DFT results

When GeInSbSe4 [No. 119] is calculated with DFT (PBE) (remark: doubtful), the D(E) averaged from about 0.2 eV below to about 0.2 eV above E_F is 0.145 states/eV per atom.

We ran PET-OMat-S (machine-learned potential) on NbW [No. 221] and found that its E − E(Cmmm ordering) is 12.64 meV/atom.

We ran DFT (r2SCAN) on In2AsSb [No. 156] (under an applied pressure of 1.5 GPa) and found that its wavenumber of the lowest-lying optical phonon at the Brillouin zone centre (negative if imaginary) is 33.17 cm⁻¹.

When SnSi5 [P3m1] is calculated with PET-OMAD-S (machine-learned potential), the G_H is 37.95 GPa, the polycrystalline Young's modulus (Hill) is 97.55 GPa, the stiffness matrix element C11 is 132.3 GPa, the stiffness matrix element C12 is 49.50 GPa, the stiffness matrix element C13 is 42.98 GPa and the stiffness matrix element C33 is 145.4 GPa.

We ran DFT-LDA on AlSb [P4/nmm] and found that its E_form is 0.19 eV/atom. Measurements on AlSb (sphalerite, F-43m) find a formation enthalpy of -12.44 kcal/mol (298 K, extrapolated from 800 K with constant ΔCp, solid-electrolyte emf).

We ran DFT (PBEsol) on TiTa [Pmmn] and found that its E_form is 0.11 eV/atom.

When PtPdTe2Se2 [Pm] (+2.4% uniaxial strain along [010], other dimensions held) is calculated with MACE-MPA-0 (machine-learned potential), the strain energy is 4.977 meV/atom and the σ (uniaxial, tension positive) is 2.791 GPa.

We ran DFT (PBEsol) on a free-standing 2D crystal of GeBi2Te4 (biaxial in-plane strain ε = -1%) (remark: without LO-TO splitting) and found that its ω_max(Γ) is 186 cm⁻¹.

We ran r2SCAN+D3(BJ) on CuAlSn [No. 107] (constrained to the CuInSn lattice) and found that its D(E) averaged from about 0.2 eV below to about 0.2 eV above E_F is 0.396 states/eV per atom and its average band velocity magnitude at E_F is 11.05 10⁵ m/s.

We ran PW91 on Ru3Ir2Co [P-3m1] (remark: doubtful: it includes the strain energy of another functional's geometry) and found that its E_form is 0.10 eV/atom.

We ran DFT-LDA on a sheet of Ta3CrSe8 and found that its average nearest-neighbor distance is 2.494 Å, its thickness t measured between outermost atomic centres is 3.354 Å, its unit cell dimension a is 3.393 Å, its lattice constant b is 11.60 Å and its average distance from the Cr site to its 6 nearest neighbors is 2.468 Å.

When Cd2HfZrO6 [Fm-3m] is calculated with DFT (PBE), the wavenumber of the lowest-lying optical phonon at the Brillouin zone centre (negative if imaginary) is -297.5 cm⁻¹.

When AgAl [No. 187] (+2.4% equibiaxial strain in (0001)) is calculated with PET-MAD-S 1.6 (machine-learned potential), the V/N is 17.0 Å3/atom. Experiment gives unstrained AgAl (R-3m) a volume of 17.18 Å³/atom (diffraction).

We ran rigid-ion Morse (force field) on Li2CoGeO4 [No. 10] (uniaxial strain ε = +2% along [010]) and found that its V/N is 9.0 Å3/atom.

When BaYCrO4 [Pnma] is calculated with PBE+U, the E_form is -3.11 eV/atom.

When HgTe [P63/mmc] is calculated with DFT-LDA (remark: doubtful), the D(E) averaged from about 0.2 eV below to about 0.2 eV above E_F is 0.402 states/eV per atom.